With DFT (LDA), we obtain for orthorhombic Hf₃Nb₅N₈ in Fmm2 (remark: doubtful: it includes the strain energy of another functional's geometry) a formation energy of -1.76 eV/atom.
Calculations on MgS2 in R-3m (started as C2/m) with DFT (r2SCAN) yield a formation energy of -1.03 eV/atom.
With DFT-PBEsol, we obtain for monoclinic CdHgV₂O₇ in C2 a formation energy of -1.93 eV/atom.
With PBE+D4, we obtain for Cu2BiSbO4 in P21/m a formation energy of -0.68 eV/atom.
With DFT (LDA), we obtain for trigonal SnAsBr in P3m1 a formation energy of -0.32 eV/atom.
With DFT-PBE, we obtain for Ge2In2STe4 in Cm a formation energy of -0.14 eV/atom.
Calculations on tetragonal CaZnTi₂O₆ in P4/mmm with DFT-PBE yield a formation energy of -2.49 eV/atom.
Calculations on Ga3AlN2P2 in Cmm2 with MACE-MPA-0 (machine-learned potential) yield a formation energy of -0.39 eV/atom.
Calculations on rhombohedral copper(I) aluminate in R3m with DFT-PBEsol yield a formation energy of -1.66 eV/atom.
Calculations on monoclinic tantalum diphosphide in C2/m with SevenNet-0 (machine-learned potential) yield a formation energy of -0.67 eV/atom.
Calculations on rhombohedral Li₂TaNbO₆ in R3̄ with DFT-PBEsol yield a formation energy of -2.70 eV/atom.
With DFT-PBE, we obtain for orthorhombic Cs₂Mn₃GeP₄ in C222 a formation energy of -0.37 eV/atom.
With DFT-PBE, we obtain for In5NP2As2 in R3m a formation energy of -0.05 eV/atom.
Calculations on GeO in Cmce with SevenNet-l3i5 (machine-learned potential) (remark: doubtful: it includes the strain energy of another functional's geometry) yield a formation energy of -0.98 eV/atom. When GeO (phase not stated) is measured, the formation enthalpy is -261.9 kJ/mol, or -1.357 eV/atom (298 K).
Calculations on tetragonal Mn₆IrNiN₂ in P4/mmm with DFT-PBEsol yield a formation energy of -0.24 eV/atom.
With DFT (r2SCAN), we obtain for tetragonal Ba₂Ca₃As₂O₂ in I4/mmm (remark: doubtful: it includes the strain energy of another functional's geometry) a formation energy of -2.02 eV/atom.
Calculations on B2 rhodium aluminide with SevenNet-0 (machine-learned potential) yield a formation energy of -1.11 eV/atom. Experiment gives it a formation enthalpy of -212.7 kJ/mol (powder, direct synthesis calorimetry).
With DFT-PBEsol, we obtain for cubic ScInO₃ in Pm3̄m a formation energy of -1.85 eV/atom.
With DFT (LDA), we obtain for monoclinic SnSi₃O₈ in C2/m (remark: doubtful: it includes the strain energy of another functional's geometry) a formation energy of -2.79 eV/atom.
Calculations on trigonal In₃GaTe₂Se₂ in P3m1 with SevenNet-l3i5+D3(BJ) (machine-learned potential) yield a formation energy of -0.35 eV/atom.
With DFT-PBEsol, we obtain for monoclinic InGaSb₂ in Cm (Cm order with 54% unlike pairs) a formation energy of -0.06 eV/atom.
With DFT-PBEsol, we obtain for orthorhombic HfZrN₂ in Pmmn a formation energy of -1.89 eV/atom.
Calculations on CuAl2-type dimolybdenum boride with DFT (r2SCAN) yield a formation energy of -0.32 eV/atom. Measurements on it find a formation enthalpy of -25.5 kcal/mol (298 K).
Calculations on monoclinic Cu₃In₂AlO₆ in C2/m with DFT-PBE (remark: doubtful: it includes the strain energy of another functional's geometry) yield a formation energy of -1.39 eV/atom.